formula, symmetry, case, functional, remark, result, expt.
K4ZnP2, R-3m, "Ba substituting for K (10-fold site), 1 in 16", DFT (PBEsol), doubtful, lattice constant c 25.85 Å, -
ScTaO4 (scandium tantalate), I-4m2, "fluorine at the oxygen position (FO) (next to 1 Sc and 2 Ta), with 25% fluorine", DFT (r2SCAN), doubtful, lattice constant c 10.22 Å, -
Au2O3 (gold(III) oxide), Fdd2, -, DFT (PBE), -, lattice constant c 4.047 Å, "a = 10.52, b = 12.827, c = 3.838 Å (diffraction, on the paper's own axes)"
L10 AuCu, -, "silver at the copper position (AgCu), with 25% silver", DFT (PBEsol), -, lattice constant c 3.796 Å; mean distance from the doped site to its 12 nearest neighbours 2.762 Å; change in volume per atom 5.229 %, -
AgBiO2, R-3m, -, DFT (PBE), doubtful, lattice constant c 19.21 Å, -
ordered Zr0.5Ti0.5S2, Pmmn, "bismuth at the titanium position (BiTi), 1/4 substitution", DFT (PBE), doubtful, lattice constant c 17.65 Å; change in volume per atom 4.446 %, -
defect chalcopyrite HgGa2Se4, I-4, "Bi substituting for Se, 25% Bi", DFT (r2SCAN), -, lattice constant c 11.43 Å; mean distance from the doped site to its 3 nearest neighbours 2.781 Å; change in volume per atom 8.105 %, -
Fe2CoNi, P4/mmm, "Cu substituting for Co, 25% Cu", DFT (PBE), doubtful, lattice constant c 5.400 Å, -
PbSnSeTe, R3m, "Br substituting for Te, 1 in 7", DFT (PBEsol), "doubtful: the cells may differ in a second way, such as a distortion that only some of them made, so their differences needn't come from the stated change", lattice constant c 21.67 Å; change in volume per atom 0.314 %, -
Ba2ZrNbO6, P4/mmm, "chlorine at the oxygen position (ClO) (next to 2 Zr), with 8.33% chlorine", DFT (PBEsol), -, lattice constant c 8.353 Å; mean distance from the doped site to its 2 nearest neighbours 2.468 Å; change in volume per atom 4.801 %, -
Sr2HfRuO6, I4/m, "N substituting for O (6-fold site), 16.7% N", DFT (PBEsol), doubtful, lattice constant c 8.075 Å, -
ordered Ge0.5Si2.5N4, I-4, "sulfur at the nitrogen position (SN) (next to 1 Ge and 2 Si), with 12.5% sulfur", DFT (PBEsol), -, lattice constant c 6.884 Å; mean distance from the doped site to its 3 nearest neighbours 2.182 Å; change in volume per atom 9.199 %, -
ordered GaTe0.25Se0.25S0.5, Pm, -, DFT (PBEsol), doubtful, lattice constant c 9.240 Å; mean distance to the nearest neighbour 2.376 Å, -
ordered GaTe0.25Se0.75, P3m1, "arsenic at the selenium position (AsSe) (site 2 of 3), with 8.33% arsenic", PBE+D3(BJ), doubtful, lattice constant c 15.95 Å, -
Na2ZnTaO4, P-6m2, -, DFT (r2SCAN), doubtful, lattice constant c 10.25 Å, -
ordered Sc0.5Al0.5N, Pmn21, -, DFT (PBEsol), doubtful, lattice constant c 4.507 Å, -
Ag2O (silver oxide), P42/nnm, biaxially strained by -0.8% in the (001) plane, DFT (PBEsol), doubtful, lattice constant c 4.778 Å, -
TlGaTi2S6, Pmm2, -, DFT (PBEsol), doubtful, lattice constant c 5.497 Å, -
Cu2CaO2, I41/amd, "nitrogen at the oxygen position (NO), with 25% nitrogen", DFT (PBE), -, lattice constant c 9.695 Å; mean distance from the doped site to its 2 nearest neighbours 1.832 Å; change in volume per atom -0.527 %, -
RbAuO, I4/mmm, "fluorine at the oxygen position (FO), with 25% fluorine", DFT (PBEsol), -, lattice constant c 5.736 Å; mean distance from the doped site to its 2 nearest neighbours 2.614 Å; change in volume per atom 3.306 %, -
trigonal selenium, P3121, "antimony on a lattice site (SbSe), 1/27 substitution", DFT (PBE), "doubtful: the k-mesh, or the interpolation on it, may be too coarse", lattice constant c 5.100 Å; change in volume per atom -3.001 %, -
t-barium tetrafluorostannate, -, -, PBE+D3(BJ), doubtful, lattice constant c 10.89 Å, "c = 11.48 Å (powder, X-ray diffraction)"
HfAl3 (hafnium trialuminide), Fmmm, -, DFT (r2SCAN), doubtful, lattice constant c 17.04 Å, -
ordered Mg0.5Zn0.5O, R-3m, "gold at the zinc position (AuZn), biaxial ε_∥ = -1.5% in (0001) ({111} in cubic indices), 25% Au", DFT (PBEsol), -, lattice constant c 15.46 Å; mean distance from the doped site to its 6 nearest neighbours 2.275 Å; change in volume per atom 4.421 %, -